AlB2 [P6/mmm], Cu substituting for Al, 1 in 8; r²SCAN; mean density of states in a window of roughly ±0.4 eV centred on E_F 0.114 states/eV per atom
orthorhombic ReMoW2S8 [Imm2], tungsten-site antimony (Sb_W), 1 out of 4; HISS (remark: doubtful: the average over energy may be far from the value at the Fermi level itself, and can even change the other way); mean density of states in a window of roughly ±0.4 eV centred on E_F 0.200 states/eV per atom
cubic RhV15 [Pm-3m]; MS-B86bl; mean density of states in a window of roughly ±0.4 eV centred on E_F 1.420 states/eV per atom
rhombohedral Ga4Mn [R-3m], manganese-site arsenic (As_Mn), 1 out of 6; PBEsol; mean density of states in a window of roughly ±0.4 eV centred on E_F 0.403 states/eV per atom; net magnetic moment of the simulation cell (spin only) 0.000 Bohr magnetons; largest local spin magnetic moment μ_spin 0.000 Bohr magnetons
hexagonal OsScGe [P-62m], neutral interstitial hydrogen (H_i), 27-atom simulation cell; HISS; mean density of states in a window of roughly ±0.4 eV centred on E_F 0.175 states/eV per atom
trigonal CuAg2 [P3m1], silver-site palladium (Pd_Ag) (site 6 of 6), 1 out of 24; HSEsol; mean density of states in a window of roughly ±0.4 eV centred on E_F 0.220 states/eV per atom
tetragonal Zn2Ca3Sr [P4mm], zinc-site copper (Cu_Zn) (next to 4 Ca and 4 Sr), 1 out of 8; r²SCAN; mean density of states in a window of roughly ±0.4 eV centred on E_F 0.792 states/eV per atom
cubic perovskite BaMoO3 [Pm-3m], Cr substituting for Mo, 1 in 8; PBEsol; mean density of states in a window of roughly ±0.4 eV centred on E_F 0.358 states/eV per atom; spin polarization P close to the Fermi level 4.48 %; largest local spin magnetic moment μ_spin 2.239 Bohr magnetons
trigonal SnIn4Ag3 [P3m1]; rev-vdW-DF2 (remark: doubtful); mean density of states in a window of roughly ±0.4 eV centred on E_F 0.376 states/eV per atom
Ti3AlC [C2/m]; vdW-DF-cx; mean density of states in a window of roughly ±0.4 eV centred on E_F 0.683 states/eV per atom
UCu2Si2 [I4/mmm]; PBEsol+SOC; mean density of states in a window of roughly ±0.4 eV centred on E_F 1.232 states/eV per atom; largest local spin magnetic moment μ_spin 1.726 Bohr magnetons; maximum on-site orbital magnetic moment (absolute value) 2.140 Bohr magnetons [observed: ordered moment = 2 μB (for U, neutron powder diffraction)]
tetragonal ZnPt2Sc [I-4m2]; r²SCAN; mean density of states in a window of roughly ±0.4 eV centred on E_F 0.322 states/eV per atom
1T-ZrTe2 [P-3m1]; r2SCAN+rVV10; mean density of states in a window of roughly ±0.4 eV centred on E_F 0.236 states/eV per atom
tetragonal In2AgAu9 [P4/mmm]; LDA; mean density of states in a window of roughly ±0.4 eV centred on E_F 0.315 states/eV per atom
tetragonal Ni2UP2 [I4/mmm], neutral phosphorus-on-nickel antisite defect (P_Ni), 25-atom simulation cell; r²SCAN; mean density of states in a window of roughly ±0.4 eV centred on E_F 0.804 states/eV per atom; spin polarization P close to the Fermi level 24.13 %; net magnetic moment of the simulation cell (spin only) 12.06 Bohr magnetons; largest local spin magnetic moment μ_spin 2.083 Bohr magnetons
trigonal Al6Au3Co [P3m1], neutral cobalt-on-gold antisite defect (Co_Au) (next to 7 Al), 40-atom simulation cell; r2SCAN+rVV10; mean density of states in a window of roughly ±0.4 eV centred on E_F 0.211 states/eV per atom